Formula & Space group & Method & Remark & Result & measured \\
\hline
Ti₃VC₂ & Imma & r²SCAN & - & max. atomic moment 0.47 μ_B; saturation magnetization 0.00 T; absolute spin polarisation at the Fermi level 0.00 %; energy of the lowest non-ferromagnetic order relative to the ferromagnetic state -7 meV per magnetic atom & - \\
europium dicarbide & I4/mmm & r²SCAN & - & max. atomic moment 6.57 μ_B; saturation magnetization 0.00 T; absolute spin polarisation at the Fermi level 0.00 %; energy of the lowest non-ferromagnetic order relative to the ferromagnetic state -7 meV per magnetic atom & saturation moment per atom 2.333 μB (magnetization) \\
Er₈Mn₃Mo₅O₂₈ & C2 & r2SCAN+U & 4f moments left out; the magnetic order is undecided & max. atomic moment 3.93 μ_B; saturation magnetization 0.00 T; energy of the lowest non-ferromagnetic order relative to the ferromagnetic state -2 meV per magnetic atom & - \\
NiGeTeO6 & P42nm & r2SCAN+U+rVV10 & - & max. atomic moment 1.70 μ_B; saturation magnetization 0.00 T; energy of the lowest non-ferromagnetic order relative to the ferromagnetic state -7 meV per magnetic atom & - \\
hollandite RbV₄O₈ & - & r²SCAN & - & max. atomic moment 1.00 μ_B; saturation magnetization 0.40 T; absolute spin polarisation at the Fermi level 100 %; energy of the lowest non-ferromagnetic order relative to the ferromagnetic state 19 meV per magnetic atom & - \\
Ba₅Zn₂ & C2/c & r2SCAN+rVV10 & - & max. atomic moment 0.21 μ_B; saturation magnetization 0.00 T; absolute spin polarisation at the Fermi level 0.00 %; energy of the lowest non-ferromagnetic order relative to the ferromagnetic state -5 meV per magnetic atom & - \\
Sr2CoGe2O7 & P-421m & r2SCAN+U & - & max. atomic moment 2.50 μ_B; saturation magnetization 0.00 T; energy of the lowest non-ferromagnetic order relative to the ferromagnetic state -3 meV per magnetic atom & ordered moment 2.81 μB (for Co, 2.5 K, neutron powder diffraction), saturation moment per atom 0.285 μB (in a saturating field, in the basal plane, 1.4 K, pulsed-field magnetization) \\
FePd2 & P-3m1 & r²SCAN & - & max. atomic moment 3.31 μ_B; saturation magnetization 1.04 T; absolute spin polarisation at the Fermi level 62 %; energy of the lowest non-ferromagnetic order relative to the ferromagnetic state 6 meV per magnetic atom & - \\
Li₄V₅O₁₀ & P1 & r2SCAN+U & - & max. atomic moment 1.46 μ_B; saturation magnetization 0.07 T; energy of the lowest non-ferromagnetic order relative to the ferromagnetic state -26 meV per magnetic atom & - \\
AgZr₇O₁₆ & P1 & r²SCAN & the magnetic order is undecided & max. atomic moment 0.42 μ_B; saturation magnetization 0.04 T; energy of the lowest non-ferromagnetic order relative to the ferromagnetic state -1 meV per magnetic atom & - \\
GdCoGa2 & Cmcm & r²SCAN & the magnetic order is undecided & max. atomic moment 7.13 μ_B; saturation magnetization 1.22 T; absolute spin polarisation at the Fermi level 23 % & - \\
Nd₃FeO₆ & Cmc2₁ & r²SCAN & 4f moments left out; the magnetic order is undecided & max. atomic moment 3.63 μ_B; saturation magnetization 0.39 T; energy of the lowest non-ferromagnetic order relative to the ferromagnetic state 1 meV per magnetic atom & - \\
Gd₃AsS₂ & P-3m1 & r²SCAN & - & max. atomic moment 7.04 μ_B; saturation magnetization 0.00 T; absolute spin polarisation at the Fermi level 0.00 %; energy of the lowest non-ferromagnetic order relative to the ferromagnetic state -34 meV per magnetic atom & - \\
FeTaO4 & I41md & r²SCAN & - & max. atomic moment 3.88 μ_B; saturation magnetization 0.00 T; energy of the lowest non-ferromagnetic order relative to the ferromagnetic state -134 meV per magnetic atom & FeTaO4 (P42/mnm): ordered moment 2.96 μB (for Fe, 77 K) \\
Y₃CrC₃ & Cmcm & r2SCAN+rVV10 & - & max. atomic moment 0.06 μ_B; saturation magnetization 0.06 T; absolute spin polarisation at the Fermi level 23 % & - \\
Mn₁₁Sb₈ & Pnma & r²SCAN & - & max. atomic moment 4.12 μ_B; saturation magnetization 0.00 T; absolute spin polarisation at the Fermi level 0.00 %; energy of the lowest non-ferromagnetic order relative to the ferromagnetic state -15 meV per magnetic atom & - \\